{"formula": "MoSe₃Te₃TiZr", "sg": "No. 8", "xc": "r2SCAN+rVV10", "mean distance from Mo to its 8 nearest neighbours [Å]": 2.832, "mean distance from Zr to its 8 nearest neighbours [Å]": 2.948}
{"formula": "Hf6NO", "sg": "R-3", "case": "(10-10) surface, 8.0 Å film", "xc": "r2SCAN+D3(BJ)", "work function [eV]": 3.24}
{"formula": "AgBaSi", "sg": "No. 71", "case": "(100) surface, 6.7 Å thick layer", "xc": "HISS", "work function [eV]": 3.25}
{"formula": "B₃RhW₃", "sg": "No. 63", "case": "neutral missing B atom (V_{B}) (next to 2 B), 42-atom supercell", "xc": "r2SCAN", "density of states within about 0.4 eV of the Fermi level [states/eV per atom]": 0.420}
{"formula": "Cu₄LuO₈Y", "sg": "No. 82", "xc": "MACE-MPA-0 (machine-learned potential)", "bulk modulus [GPa]": 156}
{"formula": "CoCu₄Pt₃", "sg": "No. 5", "xc": "r2SCAN", "calculated band gap [eV]": 0.00}
{"formula": "AgS₈V₄", "sg": "No. 119", "case": "(001) surface, 4.8 Å thick layer", "xc": "HSE06", "remark": "doubtful", "ionization energy [eV]": 5.96}
{"formula": "lithium niobate-type zinc metagermanate", "case": "S replacing O (S_{O}), substitution level 1/24", "xc": "DD-r2SCANH", "calculated widest gap near the Fermi level [eV]": 3.719, "calculated gap between filled and empty levels [eV]": 3.719}
{"formula": "Cu₅La₄Y", "sg": "No. 123", "case": "(110) surface, 5.0 Å thick layer", "xc": "HSE06", "work function [eV]": 2.72}
{"formula": "Ag₈P", "sg": "No. 139", "case": "neutral H at an interstitial site (Hᵢ), Ag-rich case, periodic cell with 27 atoms", "xc": "PBEsol", "formation energy [eV]": 0.56}
{"formula": "LaP₂Y", "sg": "No. 166", "case": "(11-20) surface, 10.2 Å thick layer", "xc": "HSE06", "remark": "doubtful: it includes the strain energy of another functional's geometry", "surface energy [J/m²]": 1.44}
{"formula": "CSi₆Sn", "sg": "No. 156", "xc": "r2SCAN", "remark": "doubtful", "density of states within about 0.4 eV of the Fermi level [states/eV per atom]": 0.132}
{"formula": "Ga₄La₂MgZn₃", "sg": "No. 21", "case": "Sn replacing Ga (Sn_{Ga}) (site 2 of 3), substitution level 1/12", "xc": "r2SCAN", "substitution energy [eV]": 0.25}
{"formula": "AgAuGa₄Pt₂", "sg": "No. 6", "xc": "optB86b-vdW", "remark": "doubtful: it includes the strain energy of another functional's geometry", "formation energy [eV per atom]": -0.39}
{"formula": "ordered InTe₀.₅S₀.₅", "case": "2D form", "xc": "HSE06", "remark": "doubtful", "ionization energy [eV]": 6.17}
{"formula": "AsGa₃P₂", "sg": "No. 9", "case": "neutral As on the P site (As_{P}) (site 1 of 2), 36-atom supercell", "xc": "r2SCAN", "calculated widest gap near the Fermi level [eV]": 1.740, "calculated gap between filled and empty levels [eV]": 1.740}
{"formula": "Ca₂FeN₂", "sg": "No. 12", "case": "(001) surface, 16.9 Å thick layer", "xc": "SevenNet-0 (machine-learned potential)", "remark": "not the ground state", "surface energy [J/m²]": 0.70}
{"formula": "Mn₃Rh₂Se₈", "sg": "No. 12", "case": "Co replacing Rh (Co_{Rh}), substitution level 1/4", "xc": "PBEsol+DMFT", "remark": "not the ground state", "largest lasting moment of a d shell in the paramagnet [μB]": 4.393, "largest instantaneous moment of a d shell [μB]": 4.449}
{"formula": "AlTi₂W", "sg": "No. 123", "case": "neutral Al on the W site (Al_{W}), 32-atom supercell, elemental reference states", "xc": "PET-OMat-S (machine-learned potential)", "formation energy [eV]": -0.68}
{"formula": "Ca₄IrO₆", "sg": "No. 167", "xc": "r2SCAN+D3(BJ)-ATM", "largest spin moment on one atom [μB]": 0.510, "observed": "ordered moment = 0.42 μB (for Ir, 4 K, neutron powder diffraction)"}
{"formula": "ordered Cd₀.₅Hg₀.₅Te", "sg": "No. 156", "case": "neutral Cd on the Te site (Cd_{Te}) (site 6 of 6), 36-atom supercell", "xc": "B3LYP", "largest spin moment on one atom [μB]": 0.000}
{"formula": "BaReF6", "sg": "R-3m", "case": "(11-20) surface, 3.7 Å film", "xc": "HISS", "largest spin moment on one atom [μB]": 1.843}
{"formula": "BaPdSbO6", "sg": "P312", "case": "neutral Pd interstitial, 27-atom cell, from the pure elements", "xc": "SevenNet-0 (machine-learned potential)", "remark": "doubtful", "formation energy [eV]": -0.59}
{"formula": "Cr₃Hf₂N₇Ti₂", "sg": "No. 160", "case": "As replacing N (As_{N}) (site 6 of 7), dopant: As, 14.3%", "xc": "BEEF-vdW", "density of states within about 0.4 eV of the Fermi level [states/eV per atom]": 0.399, "spin polarisation near the Fermi level [%]": -21.30, "net spin moment of the cell [μB]": 5.113, "largest spin moment on one atom [μB]": 2.365}